Calculated properties

Formula & Symmetry & Case & Functional & Largest spin moment on one atom [μB] & experiment \\
\hline
BaNi2Mn2O8 & R-3 & - & r2SCAN & 1.630 & - \\
Li$_{2}$CoCl$_{4}$ & Cmmm & uniaxial strain ε = +0.5% along [010] & r2SCAN & 2.547 & Li2CoCl4 (Cmmm): ordered moment = 2.19 μB (for Co, in a crystal that orders only below 7 K, at 3.5 K, by neutron diffraction, on a powder) \\